DFT results

According to LAK, tetragonal rutile stannic oxide (at a pressure of 4 GPa) has a V/N of 12 Å3/atom. When SnO2 (P42/mnm) at ambient pressure is measured, the volume is 11.92 Å³/atom (diffraction).
According to PET-MAD-S 1.6 (machine-learned potential), Cu₂Ca in I4/mmm, No. 139 has a V/N of 18 Å3/atom.
According to PBEsol, AlCu in Pmmn, No. 59 has a theoretical density of 5.704 g/cc, a nearest-neighbor distance averaged over all atoms of 2.498 Å, a lattice parameter a of 2.808 Å, a b of 3.659 Å, a c of 5.131 Å and an average nearest-neighbor distance at the 12-coordinate Cu site of 2.646 Å. When AlCu (body-centered orthorhombic) is measured, the density is 5.13 g/cm³.
According to PET-OMat-S (machine-learned potential), CuLi₂Sb in F-43m, No. 216 has a V/N of 16 Å3/atom.